Computed values

With HSE12s, we obtain for Zn2PdY3 (P-3m1) a mean atomic volume of 22.7 A^3/atom.
With PET-OMat-S (machine-learned potential), we obtain for Hg2SiGePAs3 (P1) a mean atomic volume of 24.9 A^3/atom.
Calculations on zinc-blende CdS (F-43m) with PET-OMat-S (machine-learned potential) yield a mean atomic volume of 26.1 A^3/atom. Experiment gives it a volume of 24.81 Å³/atom (diffraction).
Calculations on Ag7CuGe (Imm2) with DFT-HSE06 yield a mean atomic volume of 17.1 A^3/atom.